DFT results

[PBE] Heusler TiCo2Sn (space group Fm-3m), (110) surface, 8.5 Å film: net spin moment = 0.16 μ_B/atom
[HSE06@PBE] CdZnSe2 (space group P3m1), (11-20) slab, slab thickness = 4.1 Å: CBM depth below vacuum = 3.32 eV
[r²SCAN] fluorite-type LuH2, V_H^{0} defect, 24-atom supercell: density of states within about 0.4 eV of the Fermi energy = 0.221 states/eV per atom
[r2SCAN+rVV10] WMoTe4 (space group Pmn21), 2D form, 2L: cleavage energy = 0.35 J/m²
[PBE] AlN (space group F-43m), (110) surface, 9.3 Å film: ⟨dNN⟩ = 1.861 Å, slab thickness between the outermost nuclei = 7.786 Å, min. internuclear distance = 1.800 Å
[LDA] WMoO6 (space group Pmn21) (remark: doubtful: it includes the strain energy of another functional's geometry): formation energy per atom = -2.35 eV per atom
[HSE06@PBE] zinc-blende CdS (space group F-43m), (110) slab, slab thickness = 14.4 Å: CBM depth below vacuum = 4.27 eV [expt.: CdS (P63mc): electron affinity 4.5 eV (n-type)]
[PBEsol] β-SbO2, (001) slab, slab thickness = 9.1 Å: work function φ = 6.35 eV
[r2SCAN+D4] alpha-CdSO4 (space group Pmn21), (100) surface, 13.1 Å film: ionization potential = 7.98 eV
[PBEsol] M'-YTaO4, V_Ta^{0} defect, 24-atom cell, chemical potentials of the pure elements (remark: doubtful): formation energy E_f = 18.50 eV
[PBEsol] MgO, (110) slab, slab thickness of about 10 Å: theoretical smallest direct gap = 2.108 eV
[PBE+D3] Ge9Si (space group Cm), Si_Ge^{0} defect (site 2 of 9), 30-site supercell, μ_Si at the Si-rich limit (remark: doubtful: it includes the strain energy of another functional's geometry): formation energy E_f = -0.01 eV
[PBEsol] MgHg3S3O (space group P3m1): D_calc = 6.877 g/cm3, ⟨dNN⟩ = 2.343 Å, lattice parameter along the a axis = 4.013 Å, cell length c = 12.78 Å, average O nearest-neighbor distance = 1.930 Å, average S nearest-neighbor distance = 2.494 Å
[r²SCAN] Cd2AsPSe6, 2D form (remark: doubtful): CBM depth below vacuum = 4.45 eV
[r²SCAN] La2Pd4AsP3 (space group Amm2): formation energy per atom = -1.07 eV per atom
[r2SCAN+D3(BJ)-ATM] TiTaCN (space group R3m): density of states within about 0.4 eV of the Fermi energy = 0.315 states/eV per atom
[PET-OMat-S (machine-learned potential)] TaNbRu2 (space group P4/mmm), (110) slab, slab thickness = 4.3 Å: surface energy = 2.32 J/m²
[HSE06] orthorhombic perovskite SrZrO3 (space group Pnma), (100) slab, slab thickness = 5.9 Å: ionization potential = 6.04 eV
[PBEsol] Fe3Sn (space group P63/mmc): density of states within about 0.4 eV of the Fermi energy = 0.749 states/eV per atom, spin polarization around the Fermi energy = -22.05 %, maximum local spin moment = 2.207 μ_B [expt.: ordered moment 2.2 μB (for Fe, saturation magnetisation)]
[PBE] SrTaNO2 (space group Pmc21) (remark: doubtful: it includes the strain energy of another functional's geometry): formation energy per atom = -2.50 eV per atom
[PBEsol] Pb2HfZrO6 (space group R3m), Hf_Pb^{0} defect (site 1 of 2), 30-atom supercell: mean outward displacement of first-shell atoms from the defect site = -0.082 Å, maximum atomic displacement in the host lattice = 0.173 Å
[revTPSS] TiSnGe4O12 (space group C2): V/N = 13.3 Å³ per atom
[PET-OMAD-S (machine-learned potential)] GeSi5 (space group C2/m): formation energy per atom = 0.01 eV per atom
[PBEsol] Nb4C3N (space group Pm-3m) (remark: doubtful: it includes the strain energy of another functional's geometry): NbC–NbN mixing energy (Fm-3m endmembers as reference) = -18.06 meV/atom
[PBEsol] BaSrSn2O4 (space group P21): V/N = 18.4 Å³ per atom
[LDA] Bi2Sb2Te5Se (space group Cm), (010) slab, slab thickness = 6.4 Å: CBM depth below vacuum = 4.54 eV
[PBEsol] TiGaAl (space group I41md), Ti_Al^{0} defect (next to 2 Al, 6 Ga and 4 Ti), 24-atom supercell: density of states within about 0.4 eV of the Fermi energy = 0.520 states/eV per atom
[PBE] Ti3NbCN3 (space group R3m): density of states within about 0.4 eV of the Fermi energy = 0.395 states/eV per atom
[PBEsol] LuFe2 (space group Fd-3m), Ta substituting for Lu, 25% Ta: density of states within about 0.4 eV of the Fermi energy = 0.870 states/eV per atom, spin polarization around the Fermi energy = -1.52 %, total magnetic moment per cell = 11.89 μ_B, maximum local spin moment = 1.723 μ_B
[MACE-MPA-0 (machine-learned potential)] TiP (space group P63/mmc), H_i^{0} defect, 32-site supercell, μ_P at the P-rich limit: formation energy E_f = 0.67 eV
[r2SCAN+D3(BJ)] RbSrCO3F (space group P-6m2), (11-20) slab, slab thickness = 5.3 Å: ionization potential = 5.40 eV
[PET-OMat-S (machine-learned potential)] Au4AsP5 (space group Cm): formation energy per atom = -0.14 eV per atom